Computed values

manganese iron germanide (MnFe₂Ge) [No. 166] by GGA-PBE (remark: doubtful) → DOS within ~0.4 eV of EF 0.779 states/eV per atom, maximum spin magnetic moment on a single atom 2.543 μ_B
cadmium zinc sulfide (CdZnS₂) [No. 156] by GGA-PBEsol (remark: doubtful) → polarization-averaged long-wavelength refractive index 2.497
NaCl-type magnesium telluride by r²SCAN → V/N 26.3 A^3/atom [observed: MgTe (P63mc): volume 33.00 Å³/atom (diffraction)]
antiperovskite Ca₃PbO by SevenNet-l3i5 (machine-learned potential) → longitudinal wave velocity of the polycrystalline aggregate 4.629 km/s, transverse acoustic velocity vT in polycrystalline form 2.602 km/s, Debye temperature from elastic wave velocities 302.0 K
TiNi₂Al₃ intermetallic [No. 164] by GGA-PBEsol → DOS within ~0.2 eV of EF 0.829 states/eV per atom
tantalum niobium nitride (TaNbN₂) [No. 174], biaxial ε∥ = +1.5%, (0001) plane by GGA-PBEsol → total energy per atom referenced to zero strain 9.860 meV per atom, avg. in-plane stress (+ = tension) 9.691 GPa
AgCu intermetallic [No. 156], -2.25% (11-20) biaxial strain, out-of-plane dimension fixed by GGA-PBEsol → DOS within ~0.2 eV of EF 0.280 states/eV per atom, average Fermi velocity 11.16 10⁵ m/s, avg. in-plane stress (+ = tension) -7.586 GPa
indium gallium aluminum oxide (InGa₂AlO₆) [No. 8], +1% uniaxial strain parallel to [001] by GGA-PBE → longest Ga–neighbour distance in the first coordination sphere 1.917 Å, average strain perpendicular to the loading direction -0.339 %